Computed values

PBEsol run on wurtzite silicon carbide, Al on the Si site (AlSi), 5.56% Al doping, -0.5% biaxial strain in the (0001) plane finished: unit-cell parameter a = 3.062 angstrom, cell length c = 5.083 angstrom, ⟨d_NN⟩ (dopant site, 4-fold coordination) = 1.974 angstrom, atomic volume change ΔΩ/Ω_0 = 0.534 %
PBE run on Mg2PdAg [Cmmm], Hg substituting for Ag, under +1.2% of biaxial strain in the (110) plane, 1 in 8 finished: unit-cell parameter a = 4.554 angstrom, unit-cell parameter b = 4.627 angstrom, cell length c = 6.722 angstrom, ⟨d_NN⟩ (dopant site, 14-fold coordination) = 3.101 angstrom, atomic volume change ΔΩ/Ω_0 = 0.336 %
r²SCAN run on SnGeSi14 [P-4m2] finished: unit-cell parameter a = 7.813 angstrom, cell length c = 5.512 angstrom
PBEsol run on PtPdGeSi [Pmn2_1] finished: unit-cell parameter a = 3.563 angstrom, unit-cell parameter b = 5.697 angstrom, cell length c = 6.051 angstrom
PBEsol run on Hf3ZrO8 [P-4m2], Si substituting for Hf (site 2 of 2), 8.33% Si finished: unit-cell parameter a = 3.563 angstrom, cell length c = 10.27 angstrom, ⟨d_NN⟩ (dopant site, 4-fold coordination) = 1.693 angstrom, atomic volume change ΔΩ/Ω_0 = -1.103 %
PBEsol run on Ga4AlN5 [I-4] finished: unit-cell parameter a = 7.074 angstrom, cell length c = 4.475 angstrom
PBE run on BiAlO3 [C2/m] finished: unit-cell parameter a = 12.33 angstrom, unit-cell parameter b = 3.123 angstrom, cell length c = 7.036 angstrom, density = 7.254 g/cm³, average nearest-neighbor distance ⟨d_NN⟩ = 1.980 angstrom, conventional unit cell angle β = 106.3 °; vs measured: BiAlO3 (perovskite, R3c): density 8.201 g/cm³ (from unit-cell volume)
PBEsol run on Co5Pd [R32], Fe on the Co site (FeCo) (next to 9 Co and 3 Pd), 1 out of 20 finished: unit-cell parameter a = 4.370 angstrom, cell length c = 12.19 angstrom, ⟨d_NN⟩ (dopant site, 12-fold coordination) = 2.516 angstrom, atomic volume change ΔΩ/Ω_0 = 0.415 %
r²SCAN run on Na3Bi [Fm-3m] finished: unit-cell parameter a = 7.606 angstrom, density = 4.196 g/cm³, average nearest-neighbor distance ⟨d_NN⟩ = 3.293 angstrom, shortest interatomic distance d_min = 3.293 angstrom; vs measured: Na3Bi (hexagonal, P63/mmc): density 3.7 g/cm³ (calculated density)
PBEsol run on CoNi3Si8 [Pm-3m] finished: unit-cell parameter a = 5.357 angstrom
PBEsol run on Mg4ZnO5 [Immm], F on the O site (FO) (site 1 of 3), 1 out of 25 finished: unit-cell parameter a = 3.009 angstrom, unit-cell parameter b = 4.234 angstrom, cell length c = 15.08 angstrom, ⟨d_NN⟩ (dopant site, 6-fold coordination) = 2.244 angstrom, atomic volume change ΔΩ/Ω_0 = 1.883 %
PBEsol run on HfZrZn, (110)-oriented film, slab thickness of about 9 Å finished: unit-cell parameter a = 4.558 angstrom, unit-cell parameter b = 11.19 angstrom, average nearest-neighbor distance ⟨d_NN⟩ = 2.809 angstrom, vertical height h between the lowest and highest atoms = 7.015 angstrom
r²SCAN run on ZrCuSi2 [P4/nmm] finished: unit-cell parameter a = 3.687 angstrom, cell length c = 9.103 angstrom
PBEsol run on SnGe5Se2Te4 [Cm] finished: unit-cell parameter a = 21.37 angstrom, unit-cell parameter b = 4.129 angstrom, cell length c = 7.330 angstrom, conventional unit cell angle β = 109.2 °
PBE+D3(BJ) run on Hf2ZrSnS8 [P2/m], Ta on the Hf site (TaHf) (site 2 of 2), 1 out of 4 finished: unit-cell parameter a = 6.246 angstrom, unit-cell parameter b = 3.585 angstrom, cell length c = 11.51 angstrom, ⟨d_NN⟩ (dopant site, 6-fold coordination) = 2.485 angstrom, atomic volume change ΔΩ/Ω_0 = -2.157 %
r²SCAN run on ZrTiPd2Si4 [Pm], Bi on the Si site (BiSi) (site 1 of 4), 1 out of 16 finished: unit-cell parameter a = 4.996 angstrom, unit-cell parameter b = 3.574 angstrom, cell length c = 7.290 angstrom, ⟨d_NN⟩ (dopant site, 8-fold coordination) = 2.816 angstrom, atomic volume change ΔΩ/Ω_0 = 3.320 %
PBE run on Al5P4As [R3m] finished: unit-cell parameter a = 3.924 angstrom, cell length c = 48.07 angstrom
LDA run on InGa5As3Sb3 [P3m1], S on the Sb site (SSb) (site 2 of 3), 1 out of 9 finished: unit-cell parameter a = 4.145 angstrom, cell length c = 20.52 angstrom, ⟨d_NN⟩ (dopant site, 4-fold coordination) = 2.454 angstrom, atomic volume change ΔΩ/Ω_0 = -1.234 %
PBE run on CsCl-type LuAu finished: unit-cell parameter a = 3.536 angstrom; vs measured: a = 3.495 Å (diffraction)
rev-vdW-DF2 run on GeBi2Te4 [R-3m] finished: unit-cell parameter a = 4.362 angstrom, cell length c = 41.41 angstrom, density = 7.306 g/cm³, average nearest-neighbor distance ⟨d_NN⟩ = 3.050 angstrom, mean interlayer d-spacing = 13.80 angstrom; vs measured: a = 4.324, c = 41.38 Å (hexagonal), density 7.54 g/cm³ (hexagonal, experimental density)
PBE run on pyrochlore yttrium pyrogermanate [Fd-3m], Al on the Ge site (AlGe), 1 out of 8 finished: unit-cell parameter a = 10.02 angstrom, ⟨d_NN⟩ (dopant site, 6-fold coordination) = 1.941 angstrom, atomic volume change ΔΩ/Ω_0 = -0.035 %
PBEsol run on Hg3Zn3S4Se2 [P3m1], Br on the Se site (BrSe) (next to 4 Hg), 1 out of 6 finished: unit-cell parameter a = 4.007 angstrom, cell length c = 20.32 angstrom, ⟨d_NN⟩ (dopant site, 4-fold coordination) = 2.919 angstrom, atomic volume change ΔΩ/Ω_0 = 1.208 %
PBEsol run on Hf2CH [R-3m] finished: unit-cell parameter a = 3.280 angstrom, cell length c = 15.46 angstrom, density = 12.79 g/cm³, average nearest-neighbor distance ⟨d_NN⟩ = 2.270 angstrom, shortest interatomic distance d_min = 2.248 angstrom
PBEsol run on manganese diboride [P6/mmm], Ti on the Mn site (TiMn), 1 out of 8 finished: unit-cell parameter a = 2.981 angstrom, cell length c = 2.941 angstrom, ⟨d_NN⟩ (dopant site, 12-fold coordination) = 2.284 angstrom, atomic volume change ΔΩ/Ω_0 = 1.665 %